Simulation summary

With GGA-PBEsol, we obtain for YSi₂ (yttrium disilicide) (P6/mmm, no. 191) a lowest optical phonon frequency at Γ (imaginary shown as negative) of 139.9 1/cm.
Calculations on Ca2LaTaO6 (C2/m) (+3.38% shear strain between [100] and [010]) with GGA-PBEsol yield a lowest optical phonon frequency at Γ (imaginary shown as negative) of -37.01 1/cm, a mean high-frequency relative permittivity of 4.511 and a polarization-averaged long-wavelength refractive index of 2.124.
Calculations on AlSnTe3 (P-31m) (-1% biaxial strain in the (0001) plane) with r²SCAN+rVV10 (remark: without LO-TO splitting) yield a maximum zone-center phonon frequency (no LO-TO splitting) of 285 1/cm.
Calculations on NaLi2LaBi2 (P-3m1) (on the lattice of NaLi2LaSb2) with sX-LDA (remark: doubtful: the gap is so narrow that the bands may be crossed or inverted) yield a computed minimum direct band gap of 0.862 eV.
Calculations on Co₂Ni₂GeTi (P4mm, no. 99) with PBEsol+DMFT yield a largest paramagnetic-state d-shell local moment at long times of 0.286 μB, a max. d-shell μ_inst of 1.592 μB and a QP mass enhancement of 1.495.
Calculations on Ca2Zn2SiGe (P-6m2) with HSE12+SOC yield a lowest optical phonon frequency at Γ (imaginary shown as negative) of 80.41 1/cm.
Calculations on calcium tin telluride (CaSnTe₂) (R-3m, no. 166) with rSCAN yield an electron effective mass of 0.22 m_e.
With r²SCAN, we obtain for Cu2O (Pn-3m) (+4.5% shear strain between [110] and [001]) (remark: without LO-TO splitting) a maximum zone-center phonon frequency (no LO-TO splitting) of 652 1/cm. Experiment gives unstrained Cu2O (Pn-3m) a highest zone-centre phonon of 79 meV, or 637 cm⁻¹ (Γ4- (Γ15-) mode).
Calculations on strontium gold germanide (Sr₂Au₃Ge) (R-3m, no. 166) with r²SCAN yield a lattice parameter a of 5.870 Å, a cell length c of 13.66 Å, a mass density of 10.25 g/cc and an average nearest-neighbor distance of 2.990 Å.
Calculations on lutetium aluminum tantalum oxide (LuAlTa₂O₈) (P2/m, no. 10) with MACE-MPA-0 (machine-learned potential) yield a bulk modulus B of 197 GPa.
With HSE, we obtain for calcium gold nitride (Ca₂AuN) (R-3m, no. 166) a computed minimum direct band gap of 1.340 eV.
With vdW-DF-C09, we obtain for rhenium tin germanide (Re₃SnGe₂) (P6/mmm, no. 191) (remark: doubtful: it includes the strain energy of another functional's geometry) a heat of formation of 0.46 eV per atom.
With HSE06+D3, we obtain for copper tin chloride (Cu₂SnCl₆) (R-3, no. 148) a lowest optical phonon frequency at Γ (imaginary shown as negative) of 59.49 1/cm.
With r²SCANh, we obtain for ordered In₀.₅Ga₀.₅N (R-3m, no. 166) a computed band gap of 1.70 eV. Experiment gives In0.5Ga0.5N (alloy, wurtzite, P63mc) a band gap of 1.75 eV (film, 295 K, optical absorption).
Calculations on triclinic CaGe₂O₅ (biaxial ε∥ = -1%, (100) plane) with GGA-PBEsol yield an E(ε) − E(0) of 2.038 meV atom⁻¹ and a mean in-plane stress σ∥ (positive = tensile) of -2.897 GPa.
With GGA-PBEsol, we obtain for In2Bi (P63/mmc) a heat of formation of 0.00 eV per atom.